DFT results

compound & symmetry & case & method & remark & result & lab value \\
\hline
(11-20)-oriented rhombohedral NiAl surface & R-3m & 9.5 Å thin film & DFT-PBEsol & - & WF 4.38 eV & NiAl (CsCl structure (B2), Pm-3m): work function = 4.81 eV ((110) face, photoemission low-energy cutoff) \\
ZnSnN2 & Pca21 & (100) surface, 14.8 Å film & PET-MAD-S 1.6 (machine-learned potential) & - & surface formation energy 1.38 J/m^2 & - \\
monoclinic BiSbTe3 & P2_1/m & nanosheet, 1 layer thick & r²SCAN+D3(BJ) & - & ionisation energy 5.31 eV & - \\
Ba2NbTiO6 & P4/mmm & neutral O vacancy (next to 1 Nb and 1 Ti), 30-atom cell & vdW-DF-cx & - & DOS near E_F (about ±0.4 eV) 0.306 states/eV per atom & - \\
Si2N2O & Cmc21 & (010) surface, 8.2 Å film & HSE06@PBE & - & theoretical minimum direct band gap 4.596 eV & - \\
(10-10)-oriented rhombohedral AlCu surface & R-3m & 5.6 Å thin film & PBE+rVV10L & - & DOS near E_F (about ±0.2 eV) 0.340 states/eV per atom & - \\
tetragonal Cu2Sb & P4/nmm & neutral antimony vacancy, Sb-rich limit, 24-atom supercell & MACE-MPA-0 (machine-learned potential) & - & formation enthalpy 1.40 eV & - \\
SiO2 & I41/amd & (100) surface, 7.1 Å film & rigid-ion Morse (force field) & - & surface formation energy 1.78 J/m^2 & SiO2 (amorphous): mean surface energy = 0.27 J/m² (surface enthalpy) \\
rhombohedral InAlO3 & R32 & - & DFT-PBE & - & arithmetic mean of the Voigt and Reuss shear moduli 84.42 GPa; Hill Young's modulus E_H 220.1 GPa; elastic constant C11 331.2 GPa; elastic constant C12 157.4 GPa; elastic constant C13 108.7 GPa; elastic constant C33 285.0 GPa & - \\
trigonal In2GaP2As & P3m1 & mercury at the indium position (site 4 of 4), on 1 of 12 sublattice sites & PET-OMat-S (machine-learned potential) & - & substitution energy 1.26 eV & - \\
orthorhombic Cd4SeS2Te & Pmm2 & - & DFT-r2SCAN & - & largest normal-mode wavenumber at the simulation cell's Brillouin-zone center 277.5 cm-1; formation energy referenced to the Pmm2 phases of Cd4Se3Te and Cd4S3Te 5.285 meV/atom & - \\
half-Heusler YAuPb & - & neutral gold antisite on the yttrium site, supercell of 24 atoms & DFT-r2SCAN & - & mean radial shift ⟨Δr⟩ of the defect's first neighbours (negative if inward) -0.028 Å; maximum change in position of a host atom 0.042 Å & - \\
matlockite-type BaFCl & P4/nmm & - & DFT-PBE & - & total (electronic + ionic) dielectric constant 10.0 & - \\
tetragonal Pb4C3Ge & P-4m2 & boron at the carbon position (site 1 of 2), 16.7% B doping & DFT-r2SCAN & - & cell parameter a 3.879 Å; unit-cell parameter c 11.58 Å; ⟨d⟩ from the doped site to its 4 NNs 2.345 Å; relative change in volume per atom -0.164 % & - \\
(10-10)-oriented trigonal K3BrI2 surface & P-3m1 & 8.6 Å thin film & DFT-PBE & - & average nearest-neighbor distance 3.296 Å; slab thickness d between the centres of the outermost atoms 7.566 Å; shortest nearest-neighbor distance 3.118 Å & - \\
corundum-type Ga2O3 & - & - & GLLB-SC & - & theoretical minimum direct band gap 4.561 eV & smallest direct gap = 5.32 eV (corundum) \\
monoclinic RhPtNiAl3 & C2 & silver at the nickel position, on 1 of 4 sublattice sites & DFT-PBE & doubtful: it includes the strain energy of another functional's geometry & substitution energy 1.31 eV & - \\
Pb2SSe & P4/nmm & (100) surface, 4.2 Å film & DFT (LDA) & - & ionisation energy 5.05 eV & - \\
LiCuCl2 & P3m1 & - & DFT-PBE & - & bulk modulus B_0 34 GPa & - \\
monoclinic ordered W0.5Mo0.5S2 & Cm & - & PBE+D3(BJ) & - & cell parameter a 12.15 Å; b-axis length 3.155 Å; unit-cell parameter c 5.466 Å; calculated density 6.541 g cm⁻³; average nearest-neighbor distance 2.402 Å; lattice parameter β (conventional cell) 98.63 deg & - \\
monoclinic ordered MoTe1.5S0.5 & Cm & - & rev-vdW-DF2 & - & V/N 23.7 Å^3/atom & - \\
tetragonal ordered Sn0.5Ge0.5Sb & I-42d & bismuth at the tin position, 12.5% Bi doping & DFT-PBEsol & doubtful: the k-mesh, or the interpolation on it, may be too coarse & DOS near E_F (about ±0.4 eV) 0.488 states/eV per atom & - \\
Hf2TiSnO8 & Cm & - & MACE-MPA-0 (machine-learned potential) & - & largest normal-mode wavenumber at the simulation cell's Brillouin-zone center 709.4 cm-1; formation energy referenced to the C2/m phases of HfTiO4 and HfSnO4 13.55 meV/atom & - \\
(10-10)-oriented trigonal GaAl5N6 surface & P31m & 4.7 Å thin film & HSE06@PBE & - & electron affinity χ 3.17 eV & - \\
trigonal Sn2SSeTe2 & P3m1 & bismuth at the tellurium position (site 1 of 2), on 1 of 8 sublattice sites & r²SCAN+rVV10 & doubtful: it includes the strain energy of another functional's geometry & substitution energy 0.23 eV & - \\
Ti3SSe5 & - & nanosheet & PET-OMAD-S (machine-learned potential) & - & enthalpy of formation -1.03 eV atom⁻¹ & - \\
(11-20)-oriented rhombohedral ordered In0.5Al0.5Bi surface & R-3m & 6.4 Å thin film & DFT (LDA) & - & WF 4.32 eV & - \\
Ge & - & - & optB86b-vdW & - & V/N 23.9 Å^3/atom & volume = 22.64 Å³/atom (298 K, diffraction) \\
graphite (C) & P6_3/mmc & nanosheet, 2-layer stack & r²SCAN+rVV10 & - & energy of cleavage 0.41 J/m^2 & - \\
(0001)-oriented β-Si3N4 surface & - & 4.4 Å thin film & DFT-PBEsol & - & surface formation energy 3.06 J/m^2 & Si3N4 (phase not stated): mean surface energy = 1.8 J/m² (powder, clean, not oxidised) \\
CsCl-type MgPd & Pm-3m & - & WC & doubtful & avg. Fermi velocity v_F 7.906 10⁵ m/s & - \\
(001)-oriented Ni surface & - & 19.3 Å thin film & DFT-PBE & - & DOS near E_F (about ±0.2 eV) 1.728 states/eV per atom; spin polarization around the Fermi energy -80.59 %; largest local magnetic moment (spin contribution) 0.721 Bohr magnetons & - \\